DFT results

PBEsol run on Ca₂Ru₃O₈ (P1, #1), substitutional N on the O site (site 7 of 8), 1 out of 16 (remark: doubtful) finished: energy of substitution = 2.46 eV
r²SCAN run on Cd₄SSe₃ (Pmm2, #25), substitutional Al on the Cd site (next to 1 S and 3 Se), 1 out of 16 finished: cell parameter a = 4.289 Å, b = 8.573 Å, c = 6.057 Å, ⟨d⟩ from the doped site to its 4 NNs = 2.398 Å, relative change in volume per atom = -0.324 %
PET-OMat-S (machine-learned potential) run on W₂Ag₂CuAl₃ (P4mm, #99), substitutional Zr on the W site (next to 4 Ag, 4 Al and 4 Cu), 1 out of 8 finished: energy of substitution = -1.57 eV
LDA run on TiPo(112̄0) slab (P6₃/mmc, #194), 7.4 Å thin film finished: average DOS within approximately ±0.4 eV of the Fermi level = 1.210 states/eV per atom
rVV10 run on Al₂BN₃ (Amm2, #38) (remark: doubtful: the cell and its end members may not have kept one structure) finished: ΔH_mix relative to BN (P6̄m2) and AlN (P6̄m2) = 109.6 meV per atom
r²SCAN run on Hf₃TaRu₄ (P4/mmm, #123), substitutional Zr on the Hf site (site 2 of 2), 1 out of 12 finished: average DOS within approximately ±0.4 eV of the Fermi level = 0.571 states/eV per atom
PBEsol run on CsFe2Se3 (Cmcm) finished: cell parameter a = 9.637 Å, b = 11.49 Å, c = 5.289 Å, theoretical density = 5.459 g/cm³, nearest-neighbor distance averaged over all atoms = 2.453 Å, shortest interatomic contact = 2.227 Å [experiment: a = 9.834, b = 11.828, c = 5.673 Å (single crystal, single-crystal diffraction, on the paper's own axes)]
PBEsol run on MoMn2Al (P4/mmm), (110) surface, 6.2 Å film (remark: doubtful) finished: total magnetic moment per atom = 0.65 Bohr magnetons per atom
PBEsol run on U₂AsN₂(112̄0) slab (P3̄m1, #164), 5.7 Å thin film finished: average DOS within approximately ±0.2 eV of the Fermi level = 1.799 states/eV per atom, electron spin polarization in an energy window around EF = 84.06 %, highest spin moment of any atom = 1.086 μ_B
HSE06 run on Ag₈Al(100) slab (I4/mmm, #139), 12.8 Å thin film (remark: doubtful) finished: average DOS within approximately ±0.2 eV of the Fermi level = 0.240 states/eV per atom
PBEsol run on Pt2Zn4AlSi, (11-20) film, about 10 Å thick (on the ordered crystal's own axes) finished: vacuum work function = 4.78 eV
HSE06 run on Ag3ZnIn3 (P63/mmc), (0001) surface, 8.9 Å film (remark: doubtful) finished: average DOS within approximately ±0.2 eV of the Fermi level = 0.291 states/eV per atom
r2SCAN+SOC run on Zr₃Ta₂C₅(100) slab (C2/m, #12), 14.0 Å thin film finished: average DOS within approximately ±0.2 eV of the Fermi level = 0.377 states/eV per atom
HSE06 run on silver aluminum sulfide(010) slab (Pna2₁, #33), 15.7 Å thin film finished: E_vac − E_CBM = 3.59 eV
BLYP run on TaMo₂C₂ (C2/m, #12) finished: average DOS within approximately ±0.4 eV of the Fermi level = 0.515 states/eV per atom
HSE06 run on Mn3N2, (101) film, about 11 Å thick (remark: not the ground state; doubtful) finished: vacuum work function = 3.47 eV